DFT results

compound, symmetry, case, method, formation energy per atom [eV per atom], lab value
Mg₄TiN₄, P1̄, -, r2SCANh, -1.19, -
TiGa2, I41/amd, -, r²SCAN, -0.48, -
Hf₃Se₅, P31m, -, vdW-DF-cx, -1.04, -
CdHf(BO₃)₂, R3̄, -, r²SCAN, -2.74, -
BaAg2GeS4, I222, no spin, r²SCAN, -0.94, -
InNbO₃, R3̄, -, r2SCAN+rVV10, -2.31, -
Pd₂Cu₂H, P4/mmm, -, r²SCAN, -0.09, -
La₁₆Mo₇TeO₄₈, Cm, -, HSE, -2.87, -
LiNi2Ga, I4/mmm, -, r²SCAN, -0.31, -
SrPt₃Cu₂, P6/mmm, -, r2SCAN+rVV10, -0.56, -
CaV₃O₈, P2₁/m, -, r²SCAN, -2.76, -
Ge₃As₂Te₆, R3̄m, -, HSE06+D3, -0.03, -
Sc₅Si₃, P6₃/mcm, -, r²SCAN, -0.81, formation enthalpy = -719.1 kJ/mol (solute-solvent drop calorimetry at 1473 K)
Y2IrTe, R-3m, -, r2SCAN+rVV10, -1.15, -
Zr₃C₂, R3̄m, non-spin-polarized, r²SCAN, -0.85, -
Ti₁₅OsS₃₂, Cm, -, r²SCAN, -1.39, -
ilmenite-type zinc tin trioxide, -, -, HSE, -1.57, -
La5InSe4, I4/m, -, GGA-PBEsol, -1.68, -
TlAgTiTe₃, P2₁/m, -, r2SCAN+rVV10, -0.53, -
Sc₂OsSn, P2₁/m, -, r2SCAN+rVV10, -0.50, -
C15 ZrFe2, Fd-3m, -, r²SCAN, -0.20, formation enthalpy = -75 kJ/mol
Li₄SrCu₂, Cmmm, -, r²SCAN, 0.01, -
LiHf36Sn18P17, P-3m1, -, r²SCAN, -0.82, -
Rb₈Li₈Mg₇RuO₁₆, Cm, -, HSEsol, -1.87, -
Ca₃Cu₃Ga₈, Immm, -, r²SCAN, -0.42, -
Mo₂RuB₂, P4/mnc, -, r²SCAN, -0.39, -
Mg₁₄ZnFeSi₈O₃₂, P1̄, -, r2SCAN+U, -3.05, -
MnVO₄, C2/c, -, r²SCAN, -2.34, -
TbPd₅In₂, I4/mmm, -, r²SCAN, -0.73, -
Hf₄S, P2/c, -, r²SCAN, -0.63, -
W₂Be, I4/mcm, non-spin-polarized, r²SCAN, -0.10, -
ZnSc₂S₄ thiospinel, -, -, r2SCANh, -1.90, -